| formula | symmetry | system | theory | remark | result | expt. |
|---|---|---|---|---|---|---|
| Ca2SrAs2 | P-3m1 | bismuth replacing calcium (Bi_{Ca}), substituted fraction x = 1/12 | r2SCAN meta-GGA | doubtful: the moment doesn't fit the electron count, so bands are partly filled on this k-mesh | calculated widest gap near the Fermi level 0.525 eV; calculated gap between filled and empty levels 0.000 eV | - |
| 4H-tin disulfide | - | selenium replacing tin (Se_{Sn}), doped with 25% selenium | DD-RSH-CAM | - | calculated widest gap near the Fermi level 1.406 eV; calculated gap between filled and empty levels 1.406 eV | undoped SnS2 (4-layer polytype, P63mc): band gap 2.22 eV (optical absorption) |
| BiO2 (bismuth dioxide) | C2/c | phosphorus replacing bismuth (P_{Bi}) (6-fold site), substituted fraction x = 1/12 | sX-LDA | - | calculated widest gap near the Fermi level 2.038 eV; calculated gap between filled and empty levels 2.038 eV | undoped BiO2 (C2/c): band gap 2.0 eV (powder) |
| wurtzite-stannite copper zinc germanium sulfide | Pmn21 | - | HSE06 hybrid DFT | - | calculated widest gap near the Fermi level 1.779 eV; calculated gap between filled and empty levels 1.779 eV | band gap 2.1 eV (orthorhombic) |
| Cu3P2O8 | R3 | - | HSEsol | not the ground state; doubtful | calculated widest gap near the Fermi level 3.234 eV | - |
| Zn3CdS2Se2 | R3m | - | HSE06 hybrid DFT | - | calculated widest gap near the Fermi level 2.368 eV; calculated gap between filled and empty levels 2.368 eV | - |
| Sr3Cr2O8 | C2 | - | HSE12s | doubtful | calculated widest gap near the Fermi level 2.939 eV | - |
| WN2 (tungsten dinitride) | Fd-3m | tantalum replacing tungsten (Ta_{W}), substituted fraction x = 1/8 | DFT (PBEsol) | - | calculated widest gap near the Fermi level 0.882 eV; calculated gap between filled and empty levels 0.000 eV | - |
| Cs2AuSb | Cmcm | Te substituting for Sb, 1 in 8 | HSE06 hybrid DFT | - | calculated widest gap near the Fermi level 1.141 eV; calculated gap between filled and empty levels 0.000 eV | - |
| AgBC4N4 (silver tetracyanoborate) | P-43m | zinc replacing silver (Zn_{Ag}), doped with 25% zinc | HSE06 hybrid DFT | - | calculated widest gap near the Fermi level 5.247 eV; calculated gap between filled and empty levels 0.105 eV; net spin moment of the cell 1 μB; largest spin moment on one atom 0.053 μB | - |
| TiZrSi2Se2 | P4mm | neutral zirconium vacancy (V_{Zr}), 48-atom supercell | CAM-B3LYP | doubtful | calculated widest gap near the Fermi level 1.321 eV; calculated gap between filled and empty levels 1.321 eV | - |
| rock-salt PbTe | Fm-3m | Re substituting for Pb, 12.5% Re | optB86b-vdW | doubtful: the moment doesn't fit the electron count, so bands are partly filled on this k-mesh | calculated widest gap near the Fermi level 0.295 eV; calculated gap between filled and empty levels 0.000 eV | undoped PbTe (Fm-3m): band gap 0.29 eV (bulk) |
| Zn3Cd2MgTe6 | Pm | mercury replacing zinc (Hg_{Zn}) (site 3 of 3), substituted fraction x = 1/12 | SG4 | - | calculated widest gap near the Fermi level 0.912 eV; calculated gap between filled and empty levels 0.912 eV | - |
| VNbO5 | Pmn21 | hafnium replacing niobium (Hf_{Nb}), doped with 25% hafnium | DFT (PBEsol) | doubtful: the moment doesn't fit the electron count, so bands are partly filled on this k-mesh | calculated widest gap near the Fermi level 1.518 eV; calculated gap between filled and empty levels 0.000 eV | - |
| Bi2AuK2Rb3 | R-3m | neutral antisite rubidium on the gold sublattice (Rb_{Au}), 32-atom supercell | evGW0@r2SCAN | - | calculated widest gap near the Fermi level 0.789 eV; calculated gap between filled and empty levels 0.789 eV | - |
| MgCdSi2P4 | I-4 | Ga substituting for Cd, 1 in 4 | HSE06 hybrid DFT | - | calculated widest gap near the Fermi level 1.729 eV; calculated gap between filled and empty levels 0.000 eV | - |